According to DFT (r2SCAN), Ti3Ni2Pt6Cu (P4/mmm) has a V/N of 14.0 Å3/atom.
At the DFT (r2SCAN) level, Li2SiB3 (R-3m) shows a V/N of 12.4 Å3/atom.
According to DFT (r2SCAN), YAl3C3 (P63/mmc) has a V/N of 12.5 Å3/atom.
At the DFT (r2SCAN) level, Cu23Au7Tl2 (I4/mmm) shows a V/N of 14.1 Å3/atom.
According to DFT (r2SCAN), Ti3AgAu2Al3 (Cmcm) has a V/N of 17.0 Å3/atom.
At the r2SCAN+rVV10 level, VSbO5 (P21/m) shows a V/N of 11.6 Å3/atom.
According to r2SCAN+rVV10, TlBaCaY(C2O4)4·8H2O (C2) has a V/N of 11.2 Å3/atom.
At the DFT (r2SCAN) level, ZrReN3 (Cmcm) shows a V/N of 10.5 Å3/atom.
According to r2SCAN+rVV10, TlGaF6 (R-3) has a V/N of 12.8 Å3/atom.
Measurements on CuO2 (Fmmm) find a volume of 18.93 Å³/atom (diffraction). At the r2SCAN+U+rVV10 level, CuO2 (Pnnm) shows a V/N of 9.7 Å3/atom.
According to r2SCAN+rVV10, Gd4Si3 (I-43d) has a V/N of 24.6 Å3/atom.
According to HSEsol, Ba12PbZn12ZrS28 (I4/m) has a V/N of 23.9 Å3/atom.